Computed values

According to r²SCAN, ScFeP (P-62m) has a Weiss constant θ of -179 K.
At the r²SCAN level, LaAuCd (P-62m) shows an atomic volume of 25.2 Å^3/atom. Experimentally, it has a volume of 24.74 Å³/atom (diffraction).
At the r²SCAN level, CrTi4Se8 (C2/m) shows a single-crystal elastic constant C46 of -6.0 GPa.
At the r2SCAN+rVV10 level, AgBr5K2Tl (Cmc2_1) shows a Tl spin moment magnitude (with SOC) of 0.20 Bohr magnetons.
At the r2SCAN+U shifted to the HSE06 gap level, AgF6InNi (P-31c) shows a n∞ of 1.53, an ion-clamped dielectric constant of 2.35, a 589 nm refractive index of 1.55, a zero-frequency electronic birefringence Δn(0) of 0.022, a Δn at 589 nm of 0.022 and a reciprocal dispersive power of 52.
According to r²SCAN, Ga3Pd2RhSc3 (P-62m) has a gallium 4s occupation number per atom of 1.2, a Ga 4s-band center vs. EF (occupied states) of -6.62 eV, a gallium 4p occupation number per atom of 2.4 and a Ga 4p-band center vs. EF (occupied states) of -2.66 eV.
At the r²SCAN level, Mo2Mn3Ni (P63/mmc) (remark: metallic, and in good metals electrons carry most of the heat) shows a Pugh's ductility index (B/G) of 1.55, a longitudinal sound velocity vL of 5.84 km s⁻¹, a S-wave velocity VS of 3.44 km s⁻¹, an average elastic wave velocity vm of 3.81 km s⁻¹, a Debye temperature θD of 479 K and a κph,min of 1.3 W/(m·K).
At the r²SCAN level, Sr3Pt2Ge2 (Immm) shows a lightness in the CIE L*a*b* color space of 78, a color coordinate a* of -3, a b* value of 1 and a CIE 1976 a,b chroma of 3.